Simulation summary

r²SCAN predicts that GdSbO4 (I4_1/a) (remark: without LO-TO splitting) has an ω_max(Γ) of 733 1/cm. SevenNet-l3i5 (machine-learned potential) gives CuCoCl3I (P1) a lowest optical phonon frequency at Γ (imaginary shown as negative) of 31.40 1/cm. HSE gives Al4NP2Sb (P3m1) (remark: doubtful: it includes the strain energy of another functional's geometry) a heat of formation of -0.4 eV per atom. GGA-PBEsol predicts that Pd3InSn2 (P6/mmm) (on the lattice of Ni3InSn2) has a B_0 of 278 GPa. rev-vdW-DF2 predicts that V2TiS4Se2 (P3m1) has an average DOS within approximately ±0.2 eV of the Fermi level of 0.533 states/eV per atom, a spin polarization near the Fermi level of -42.10 % and a largest local magnetic moment (spin contribution) of 0.729 Bohr magnetons. MACE-MPA-0 (machine-learned potential) predicts that YbAu3B2 (P6/mmm) (remark: doubtful: it relaxed to a cell whose proportions differ from the given one's by over 8%) has a B_0 of 117 GPa. GGA-PBEsol gives Ba3CaSi2O9 (P-3m1) a volume per atom of 13 Å3/atom. r²SCAN gives Bi2ScS4Cl (C2/m) a volume per atom of 24 Å3/atom. HSE gives ThSi2-type YSi2 (I4_1/amd) an average DOS within approximately ±0.4 eV of the Fermi level of 0.355 states/eV per atom. HSE06+D3(BJ) gives C16H6N4O4 (P21) (at 1.5 GPa) a volume per atom of 10 Å3/atom. Experimentally, C16H6N4O4 (P21) at ambient pressure has a volume of 10.83 Å³/atom (100 K, diffraction). rev-vdW-DF2 gives TiSe3 (Cmcm) a heat of formation of -0.9 eV per atom. AM05+SOC predicts that Ni2Cu3Au3 (P2/m) has an average DOS within approximately ±0.2 eV of the Fermi level of 0.636 states/eV per atom, a largest local magnetic moment (spin contribution) of 0.180 Bohr magnetons and a largest orbital moment magnitude on any atom of 0.020 Bohr magnetons.